DFT results

Mg3S2Se [I-4m2] by DFT-PBEsol (remark: without LO-TO splitting) → maximum zone-center phonon frequency (no LO-TO splitting) 367 1/cm
PtSe2, sheet, +1% uniaxial strain in its plane, at right angles to a shortest lattice vector by DFT (r2SCAN) (remark: without LO-TO splitting) → maximum zone-center phonon frequency (no LO-TO splitting) 232 1/cm
ZnCr2O4 [Fd-3m], -1.2% biaxial strain in the (001) plane by rigid-ion Morse (force field) (remark: not the ground state; without LO-TO splitting) → maximum zone-center phonon frequency (no LO-TO splitting) 859 1/cm [lab value: unstrained ZnCr2O4 (cubic spinel, Fd-3m): highest zone-centre phonon = 688 cm⁻¹ (single crystal, 300 K, Raman scattering)]
rhombohedral GaLiSe2 [R3m, No. 160], shear strain of +2.4% between the [1-100] and [0001] directions by PET-OMAD-S (machine-learned potential) (remark: without LO-TO splitting) → maximum zone-center phonon frequency (no LO-TO splitting) 434 1/cm